Calculated properties

Crystal & Space group & Case & Functional & Remark & Result & experiment \\
\hline
MnNiTi2O6 & R3 & - & DFT-PBEsol & - & enthalpy of formation -2.3 eV per atom & - \\
KLaSiS$_{4}$ & #11 & +2.4% (001) biaxial strain & DFT-PBEsol & doubtful & directional harmonic mean hole mass ⟨1/m$_{h}$*⟩⁻¹ 0.736 m₀ & - \\
hafnium tungsten vanadium oxide (Hf$_{2}$WVO$_{8}$) & #65 & -1% (100) biaxial strain & CHGNet 0.3.0 (machine-learned potential) & - & cell volume per atom 12 A^3/atom & - \\
In$_{3}$P$_{2}$As & #44 & - & r2SCAN+D3(BJ)-ATM & - & aggregate shear-wave velocity V$_{S}$ 2.538 km s⁻¹; Debye temperature (elastic) 283.3 K & - \\
Ni$_{6}$BSi$_{2}$ & #189 & +1.6% (10$\bar{1}$0) biaxial strain & DFT-PBE & - & cell volume per atom 10 A^3/atom & unstrained Ni6BSi2 (P-62m): volume = 10.38 Å³/atom (diffraction) \\
In$_{3}$Al$_{3}$N$_{4}$P$_{2}$ & #156 & at 9 gigapascals & MS2 & - & D(E) averaged from about 0.4 eV below to about 0.4 eV above E$_{F}$ 0.075 states/eV per atom & - \\
Cs$_{2}$Mg$_{2}$SbBi & #99 & - & PBEsol+D3 & - & cell volume per atom 35 A^3/atom & - \\
ZnF2 & P6222 & - & DFT-PBEsol & - & calculated bandgap energy 4.1 eV & ZnF2 (P42/mnm): band gap = 7.0 eV \\
rhombohedral indium monoselenide & - & - & DFT-PBEsol & - & calculated bandgap energy 0.2 eV & band gap = 1.25 eV (γ, single crystal, 298 K, PL peak energy, exfoliated multilayer flake about 20 nm thick, photoluminescence) \\
CsGeClI2 & Pmm2 & - & optB88-vdW & - & electron band mass 0.16 m₀ & - \\
V$_{7}$SbO$_{12}$ & #12 & - & DFT (r2SCAN) & - & magnetic moment per atom 0.7 μB per atom & - \\
B6N5As & Cm & at 8 GPa & DFT-PBEsol & - & cell volume per atom 7 A^3/atom & - \\